formula; space group; method; E_f [eV per atom]; experimental value
α-Mn2SiO4; -; PBEsol; -1.92; formation enthalpy -1730.5 kJ/mol (298 K)
diaspore (AlO2H); -; optB88-vdW; -2.51; formation enthalpy -1001.3 kJ/mol, or -2.5944 eV/atom (diaspore, 298.15 K)
LaIr2; Fd-3m; B3LYP; -0.91; -
spinel Cr2HgS4; -; r²SCAN+rVV10, corrected for spin-orbit coupling; -0.87; -
C40 CrSi2; P6222; BLYP; 0.03; formation enthalpy -77.3 kJ/mol (298 K)
rock-salt TbN; -; SCAN; -1.93; formation enthalpy -1.8 eV/atom (powder, 298 K, oxide melt solution calorimetry)
mullite-type Mn2BiO5; -; r²SCAN; -1.87; -
α-Cr2O3; -; LAK; -2.53; formation enthalpy -1139.7 kJ/mol (298 K)
Cs2CrO4; Pnma; PBEsol; -2.09; formation enthalpy -341.57 kcal/mol (298 K)
SnCs2P2Se6; P21/c; BEEF-vdW; -0.64; -
matlockite-type BiOBr; -; optB86b-vdW; -1.24; formation enthalpy -297 kJ/mol
Ti3O7H2; C2/m; optB88-vdW; -2.67; -
Ta3N5; Cmcm; BEEF-vdW; -0.98; formation enthalpy -849.8 kJ/mol, or -1.101 eV/atom (powder, high-temperature oxide melt drop solution calorimetry)
EuKSiS4; P21; r²SCAN0; -1.51; -
Zn2Mo3O8; P63mc; PBE+D3; -1.80; -
3R-InCuO2; -; RPBE; -1.00; -